Within LAK, VNi3GeSi3 [Pm] (remark: doubtful: it includes the strain energy of another functional's geometry) is found to have a formation energy of -0.19 eV per atom.

Within PET-MAD-S 1.6 (machine-learned potential), Ga7P6As [#160] is found to have a lowest optical phonon at the zone centre (negative if imaginary) of 41.54 cm⁻¹.

Within SCAN, ScAuSi [#187] is found to have a theoretical band gap of 0.00 eV.

A 2D form of WSSe (biaxial in-plane strain ε = -2%) was studied in GGA-PBEsol, where its mean electron effective mass equals 0.57 electron masses.

RhCo2Ni [#25] (uniaxial [010] strain of -1.2%) was studied in PET-OMat-S (machine-learned potential), where its energy relative to the unstrained cell equals 1.499 meV/atom and its uniaxial stress, positive in tension equals -3.339 GPa.

Within PBE+D3(BJ), NbSTe [P63mc] is found to have a density of 6.308 g/cm³, a mean distance to the nearest neighbour of 2.574 Å, a lattice constant a of 3.462 Å, a lattice constant c of 12.81 Å and a mean distance from the Nb site to its 6 nearest neighbours of 2.631 Å.

orthorhombic SiS2 [Ibam] was studied in GW (G0W0@PBE), where its theoretical band gap equals 4.37 eV.

AlCu [#166] was studied in GGA-PBE, where its density of states within about 0.2 eV of the Fermi level equals 0.330 states/eV per atom.

Within r²SCAN, a sheet of Ge2Bi2S5 is found to have a mean in-plane Young's modulus of the sheet of 138.3 N/m.

GeBi3SbTe7 [#156] was studied in rev-vdW-DF2, where its theoretical band gap equals 0.32 eV.

A 2D form of MgCdCl4 (ΔL/L_0 = +4% along the in-plane direction orthogonal to a shortest lattice vector, other dimensions clamped) was studied in PET-OMAD-S+D3(BJ) (machine-learned potential), where its lowest optical phonon at the zone centre (negative if imaginary) equals 66.72 cm⁻¹.

Within MACE-MPA-0 (machine-learned potential), K4CdP2 [#166] (uniaxial [0001] strain of +1%) is found to have an energy relative to the unstrained cell of 0.445 meV/atom and a uniaxial stress, positive in tension of 0.393 GPa.

Within rev-vdW-DF2, NiCdO4 [#38] is found to have a formation energy of -0.46 eV per atom.

Cs2SnBr3I3 [#42] was studied in MS2, where its mean electron effective mass equals 0.29 electron masses.

tin nitride [#159] was studied in PBE0@PBE, where its theoretical smallest direct gap equals 2.300 eV. In experiments on Sn3N4 (Fd-3m), the band gap is 1.6 eV (powder, soft X-ray absorption and emission spectroscopy).

Within PBE+U, calcite-type nickel carbonate is found to have a lattice constant a of 4.654 Å and a lattice constant c of 14.90 Å. When it is measured, a = 4.598, c = 14.723 Å (diffraction).

Na2Si2O5 [Ccc2] (+1% biaxial strain in the (001) plane) was studied in r²SCAN, where its energy relative to the unstrained cell equals 1.318 meV/atom and its mean in-plane stress, positive in tension equals 1.621 GPa.

SnSiSSe3 [#156] was studied in PET-MAD-S 1.6+D3(BJ) (machine-learned potential), where its formation energy equals -0.40 eV per atom.

Within GGA-PBE, Ca3Hg2 [#127] (constrained to the Sr3Hg2 lattice) is found to have a mean distance to the nearest neighbour of 3.433 Å and a mean distance from the Ca site to its first shell of neighbours of 3.497 Å.

Na2CoNiO4 [#164] was studied in rSCAN, where its density of states within about 0.2 eV of the Fermi level equals 0.880 states/eV per atom, its spin polarisation near the Fermi level equals 9.42 % and its largest spin moment on one atom equals 2.585 μB.

Within PBE+U, Sr3Ti2MnO9 [#194] is found to have a volume of 12.3 Å³ per atom.

In2GaP3 [#44] was studied in PET-MAD-S 1.6 (machine-learned potential), where its volume equals 23.8 Å³ per atom.

Within LDA, InSbSe2Te [#160] (remark: without LO-TO splitting) is found to have a highest zone-center phonon frequency of 191 cm⁻¹.

YGaAl2N4 [#156] was studied in GGA-PBE (remark: without LO-TO splitting), where its highest zone-center phonon frequency equals 784 cm⁻¹.

Within HSE06@PBE, aluminum tantalate [#65] (+2% equibiaxial strain in (100)) is found to have a theoretical smallest direct gap of 3.865 eV.

Within LDA, NbVN2 [#156] is found to have a density of states within about 0.2 eV of the Fermi level of 0.567 states/eV per atom and a mean Fermi velocity of 2.640 10⁵ m/s.

Au4InBi [R3] (+1.5% uniaxial strain along [0001]) was studied in LDA, where its energy relative to the unstrained cell equals 1.121 meV/atom and its uniaxial stress, positive in tension equals 1.191 GPa.

MgGa2GeN4 [#82] (+1.5% equibiaxial strain in (001)) was studied in GGA-PBEsol, where its lattice constant a equals 4.572 Å, its lattice constant c equals 8.946 Å, its density equals 5.194 g/cm³, its mean distance to the nearest neighbour equals 1.928 Å, its shortest distance from Ge to its first shell of neighbours equals 1.888 Å and its longest distance from Ge to its first shell of neighbours equals 1.888 Å.

Within PW91, InGa2P2As [#156] is found to have a hole mass (harmonic mean over directions) of 0.089 m_e.

Cu2GeO4 [#121] was studied in PBEsol+U, where its density of states within about 0.2 eV of the Fermi level equals 0.345 states/eV per atom.

NaAgH2O2 [#6] was studied in GGA-PBE, where its density of states within about 0.2 eV of the Fermi level equals 0.045 states/eV per atom.

Lu2GaP3 [#187] was studied in LDA (remark: doubtful), where its density of states within about 0.2 eV of the Fermi level equals 0.251 states/eV per atom.